Computed values

Task: estimate the HSE06 result for the neutral V_N defect (site 2 of 3) in tetragonal ScAl5N6 (P-4m2, No. 115) (48-atom supercell) (remark: doubtful).
Answer: net spin moment of the cell 0.500 μB and largest spin moment on one atom 0.036 μB

Task: estimate the HSE06 result for cubic PtRh3Al4 (Im-3m, No. 229).
Answer: density of states within about 0.4 eV of the Fermi level 0.334 states/eV per atom

Task: estimate the r2SCAN result for the (111) surface plane of cubic Pd6Ag2B (Fm-3m, No. 225) (18.5 Å thick layer) (remark: doubtful).
Answer: density of states within about 0.2 eV of the Fermi level 0.430 states/eV per atom

Task: estimate the r2SCAN result for the neutral Mg_Ca defect in tetragonal CaMgAu2 (P4/mmm, No. 123) (pure-element reservoirs, 32-atom supercell).
Answer: formation energy 0.61 eV

Task: estimate the r2SCAN result for the (010) surface of La2CoPtGe4 (Amm2) (8.6 Å film).
Answer: density of states within about 0.2 eV of the Fermi level 0.543 states/eV per atom

Task: estimate the PET-OMat-S (machine-learned potential) result for the neutral Ga_Mg defect (next to 8 Mg and 4 Sn) in tetragonal Mg6GaSn (P4/mmm, No. 123) (pure-element reservoirs, 32-atom supercell).
Answer: formation energy -0.01 eV

Q: What does optB88-vdW give for the (11-20) surface plane of rhombohedral PtPd2Ge4 (R-3m, No. 166) (9.8 Å thick layer) (remark: doubtful: it includes the strain energy of another functional's geometry)?
A: The surface energy is 1.04 J/m2.

Q: What does N12 give for Sr2Ca6Si3Ge (Pm)?
A: The energy of mixing from SrCa3Ge2 and SrCa3Si2 in the Pmc21 structure is 0.560 meV/atom.

Task: estimate the GAM result for the Zr_Ca defect (10-fold site) in orthorhombic Ca3SiO (Imma, No. 74) (1-in-18 replacement) (remark: doubtful: the moment doesn't fit the electron count, so bands are partly filled on this k-mesh).
Answer: calculated gap between filled and empty levels 0.000 eV

Q: What does PBEsol+DMFT give for the (111) surface of Ni6BSn2 (Fm-3m) (13.0 Å film)?
A: The largest lasting moment of a d shell in the paramagnet is 0.080 μB, the largest instantaneous moment of a d shell is 1.010 μB and the mass enhancement of the quasiparticles is 1.362.

Q: What does r2SCAN give for the (110) surface plane of tetragonal Ba5Mg4Ga (P4/mmm, No. 123) (8.8 Å thick layer)?
A: The surface energy is 0.45 J/m2.

Q: What does LDA give for cubic Ba6ScPbO2 (Fm-3m, No. 225) (remark: doubtful: the average over energy may be far from the value at the Fermi level itself, and can even change the other way)?
A: The density of states within about 0.4 eV of the Fermi level is 1.044 states/eV per atom.

Task: estimate the r2SCAN+D3(BJ)-ATM result for tetragonal Pd7AlGe2 (I4/mmm, No. 139).
Answer: density of states within about 0.2 eV of the Fermi level 0.281 states/eV per atom

Q: What does HSE12 give for the (010) surface plane of orthorhombic YIr2B2 (Fddd, No. 70) (6.9 Å thick layer)?
A: The work function is 4.77 eV.

Task: estimate the r2SCAN result for Pd substituting for Ta in Ta2Si (I4/mcm) (1 in 16).
Answer: substitution energy 0.84 eV

Q: What does LAK give for As substituting for O in ZnO (F-43m) (1 in 16) (remark: doubtful: it includes the strain energy of another functional's geometry)?
A: The substitution energy is 5.83 eV.

Q: What does r2SCAN give for hexagonal BaCuSb (P6_3/mmc, No. 194)?
A: The lattice constant a is 4.584 Å and the lattice constant c is 9.625 Å.
Experimentally, BaCuSb (P63/mmc) has a = 4.614, c = 9.412 Å (BeZrSi type).

Task: estimate the HSE06 result for a two-dimensional structure of hexagonal MoTe2 (P-6m2, No. 187) (3 ML).
Answer: calculated band gap 1.38 eV
Experiment gives MoTe2 (P63/mmc) an optical gap of 1.19 eV (film, 1 layer, 2 K, photoluminescence).

Q: What does PBEsol give for orthorhombic In3Ag5 (Amm2, No. 38)?
A: The density of states within about 0.4 eV of the Fermi level is 0.263 states/eV per atom and the energy of mixing from Ag and In in the P63/mmc structure is -55.17 meV/atom.

Q: What does GAM give for Au substituting for Mg in MgHg2Zn2Te5 (I-4m2) (1 in 5) (remark: doubtful: it includes the strain energy of another functional's geometry)?
A: The substitution energy is 1.49 eV.

Q: What does HSE06+D3 give for a two-dimensional structure of monoclinic PbMn2I6 (C2/m, No. 12) (2 ML)?
A: The electron affinity is 3.06 eV.

Task: estimate the r2SCAN result for the (010) surface plane of orthorhombic LaCrS3 (Pnma, No. 62) (3.8 Å thick layer).
Answer: electron affinity 4.86 eV

Q: What does PBEsol give for Pb substituting for Sn in AgCu4Sn (F-43m) (1 in 4)?
A: The density of states within about 0.4 eV of the Fermi level is 0.367 states/eV per atom.

Q: What does r2SCAN+D3(BJ)-ATM give for Sn substituting for Ga (6-fold site) in Y3Cu2Ga9 (C2/m) (1 in 18)?
A: The density of states within about 0.4 eV of the Fermi level is 0.289 states/eV per atom.

Q: What does HSE06 give for the (010) surface plane of orthorhombic Y2Rh2Zn (Immm, No. 71) (11.6 Å thick layer) (remark: doubtful: it includes the strain energy of another functional's geometry)?
A: The surface energy is 1.45 J/m2.

Task: estimate the HSE06 result for rhombohedral LiCrSe2 (R-3m, No. 166).
Answer: magnetic moment 0.75 μB/atom

Task: estimate the LDA result for the (001) surface of Ca4IrZn (C2/c) (5.5 Å film).
Answer: work function 1.64 eV

Task: estimate the HISS result for the Sb_Sn defect (site 1 of 2) in orthorhombic CsRbMgSn (Amm2, No. 38) (1-in-8 replacement) (remark: doubtful).
Answer: net spin moment of the cell 1 μB

Task: estimate the PET-OMAD-S (machine-learned potential) result for Ti3Pd4 (I4/mmm) (remark: without LO-TO splitting).
Answer: highest zone-center phonon 269 cm-1

Q: What does PBEsol give for the (11-20) surface plane of hexagonal La2PdAgGe2 (P-6m2, No. 187) (8.8 Å thick layer)?
A: The work function is 3.91 eV.

Q: What does PBEsol give for orthorhombic ZrRuIn (Cmcm, No. 63)?
A: The elastic Debye temperature is 315.9 K.

Task: estimate the r2SCAN+rVV10 result for Pb substituting for Al (site 3 of 4) in In3Al4P6As (Cm) (1 in 12).
Answer: substitution energy 2.35 eV